| crystal | symmetry | system | method | remark | result | expt. |
|---|---|---|---|---|---|---|
| HfPd3Au2 | Cmmm | - | r2SCAN | - | volumetric mass density 15.05 g/cm3; nearest-neighbor distance averaged over all atoms 2.807 angstrom; a-axis lattice constant 4.073 angstrom; b lattice parameter 12.34 angstrom; c-axis lattice parameter 3.915 angstrom; mean distance between the hafnium site and the 12 closest atoms 2.831 angstrom | - |
| ordered MgS₀.₅Se₀.₂₅Te₀.₂₅ | P4mm | - | PET-MAD-S 1.6 (machine-learned potential) | - | bulk modulus B 54 GPa | - |
| KSe₃Tl | Cmc2₁ | - | HSE06 | - | harmonic average of the effective mass of holes over crystal directions 1.023 m0 | - |
| AlGa₆N₈Y | P-42m | - | GFN1-xTB (tight binding) | - | cell volume per atom 12.6 Å³/atom | - |
| ordered Mg₀.₄Hg₀.₆Se₀.₆Te₀.₄ | R3m | (0001) in-plane biaxial strain of -3% | HSE06 | - | cell volume per atom 29.6 Å³/atom | - |
| MoPt₃ | Pmmn | - | PBEsol | without LO-TO splitting | highest optical phonon frequency at Γ 202 cm⁻¹ | - |
| Ba₂O₅Sc₂ | P4/mmm | 6 GPa | WC | - | theoretical minimum direct band gap 1.593 eV | - |
| ordered ReS₁.₅Se₀.₅ | Pm | - | r2SCAN+D3(BJ) | - | theoretical band gap Eg 0.00 eV | - |
| AlAs₄BIn₂ | Amm2 | 2 GPa | PET-OMAD-S (machine-learned potential) | without LO-TO splitting | highest optical phonon frequency at Γ 548 cm⁻¹ | - |
| CsRbIn2O2 | Cm | - | r2SCAN | - | theoretical minimum direct band gap 1.646 eV | - |
| Ca3As2P | P-62m | +0.75% uniaxial strain along [0001] | PBEsol | - | cell volume per atom 24.8 Å³/atom | - |
| AgGaZr₄ | I422 | - | PET-OMat-S (machine-learned potential) | - | cell volume per atom 21.0 Å³/atom | - |
| AsPPdRb₂ | P2₁/m | biaxially strained by +2.4% in the (001) plane, cell otherwise fixed | LDA | - | theoretical band gap Eg 0.86 eV | - |
| B₂GeO₆Pb | R-3 | using the CaB₂GeO₆ cell parameters | MACE-MPA-0 (machine-learned potential) | without LO-TO splitting | highest optical phonon frequency at Γ 1256 cm⁻¹ | - |
| AcRb₂Se₄Y | P2/m | - | r2SCAN | - | lowest zone-center optical phonon frequency (negative if imaginary) 53.84 cm⁻¹; mean electronic dielectric constant ε∞ 4.653; directionally averaged long-wavelength refractive index 2.157 | - |
| cubic mercury(II) telluride | F-43m | 2 GPa | r2SCANh | - | theoretical band gap Eg 0.20 eV | HgTe (F-43m) at ambient pressure: band gap = 0 eV (a semimetal, at an unstated temperature) |